Calculated properties

Mg2Pt6B [P4/mmm, No. 123] was studied in r²SCAN, where its lattice constant a equals 4.149 Å and its lattice constant c equals 7.743 Å.
InGeO3 [P-31m, No. 162] was studied in PBEsol+D3, where its theoretical widest gap near the Fermi level equals 1.244 eV and its theoretical gap between filled and empty levels equals 1.244 eV.
A neutral N vacancy (next to 1 Al and 3 Ga) in Ga4Al3N3P4 [Cm] (42-atom cell) was studied in r2SCANh (remark: doubtful), where its net spin moment of the cell equals 0.500 μB and its largest spin moment on one atom equals 0.054 μB.
CsRbPdS2 [Imm2, No. 44] was studied in rVV10, where its mean electron mass equals 0.96 electron masses.
Within r²SCAN, the LiLuTe2 (11-20) surface [R-3m, No. 166] (10.5 Å thick film) is found to have an electron affinity of 3.58 eV.
Within DFT-LDA, the LiLaGe2 (001) surface [Pnma, No. 62] (21.5 Å thick film) is found to have a density of states within about 0.2 eV of the Fermi level of 0.302 states/eV per atom.
As substituting for O (site 1 of 2) in ScAlO3 perovskite [Pnma] (1 in 24) was studied in DD-RSH-CAM (remark: doubtful), where its theoretical widest gap near the Fermi level equals 2.896 eV.
Within DFT-LDA, a neutral vacancy on the Ag sublattice (4-fold site) in Ba2MgAg3Zn4 [P-4m2, No. 115] (30 atoms per supercell, pure elements as reference) (remark: doubtful: it includes the strain energy of another functional's geometry) is found to have a defect formation energy of 1.28 eV.
A neutral vacancy on the Co sublattice in LaCo2BP [I4mm, No. 107] (25 atoms per supercell, pure elements as reference) was studied in HSE (remark: doubtful: it includes the strain energy of another functional's geometry), where its defect formation energy equals 1.98 eV.
Within WC, Zr8N3O2 [C2/m, No. 12] (remark: doubtful: it includes the strain energy of another functional's geometry) is found to have an energy of formation of -1.91 eV per atom.
Within GGA-PBEsol, the (010) surface of Mg5Rh6Bi [Cmmm] (19.8 Å film) is found to have a density of states within about 0.2 eV of the Fermi level of 0.425 states/eV per atom.
Within HSE12s, MnAu4Al2 [I4/mmm, No. 139] is found to have a density of states within about 0.4 eV of the Fermi level of 0.285 states/eV per atom and a largest spin moment on one atom of 4.460 μB.
Within HSE, Ga4Al4ON7 [Cm, No. 8] (widely separated impurity pair) is found to have a theoretical widest gap near the Fermi level of 3.049 eV and a theoretical gap between filled and empty levels of 0.000 eV.
A neutral Al-on-As antisite (site 2 of 6) in GaAl6As6Sb [Cm] (42-atom cell, from the pure elements) was studied in GGA-PBEsol (remark: doubtful), where its defect formation energy equals 3.59 eV.
Within r²SCAN, neutral antisite Sb on the Ag sublattice (site 5 of 6) in Ag11CuSn3Sb [Pmm2, No. 25] (32 atoms per supercell, pure elements as reference) is found to have a defect formation energy of 1.18 eV.
the ScPd7As2 (100) surface [I4/mmm, No. 139] (6.0 Å thick film) was studied in HSE, where its density of states within about 0.2 eV of the Fermi level equals 0.262 states/eV per atom.
CsVSe2 [C2/c, No. 15] was studied in DFT-LDA, where its net moment equals 0.17 μB per atom.
Within HSE, a (010)-oriented slab of TiV6Mo5 (approx. thickness: 13 Å, orientation: {110} (parent cubic basis)) is found to have a theoretical band gap of 0.00 eV.
the NbFe3Ga2 (10-10) surface [P-3m1, No. 164] (7.1 Å thick film) was studied in HSE (remark: doubtful), where its work function equals 3.97 eV.
Measurements on GaSe (P63/mmc) find a band gap of 2.0 eV. beta-GaSe [P63/mmc] was studied in SCAN+rVV10, where its theoretical widest gap near the Fermi level equals 0.896 eV and its theoretical gap between filled and empty levels equals 0.896 eV.
Neutral antisite Sc on the Mg sublattice in MgSc2Ru4Al [P4/mmm, No. 123] (32 atoms per supercell, pure elements as reference) was studied in r2SCAN+D3(BJ)-ATM, where its defect formation energy equals -1.68 eV.
Hg at the Ga position in Ir7Ga [Fm-3m, No. 225] (1 out of 4) was studied in DFT-LDA (remark: doubtful), where its density of states within about 0.4 eV of the Fermi level equals 0.806 states/eV per atom.
SrHOI [P6_3mc, No. 186] was studied in DD-RSH-CAM, where its theoretical widest gap near the Fermi level equals 5.896 eV and its theoretical gap between filled and empty levels equals 5.896 eV.
Within BLYP, the Pd2In (110) surface [C2/m, No. 12] (11.1 Å thick film) (remark: doubtful: it includes the strain energy of another functional's geometry) is found to have a surface energy of 0.78 J/m².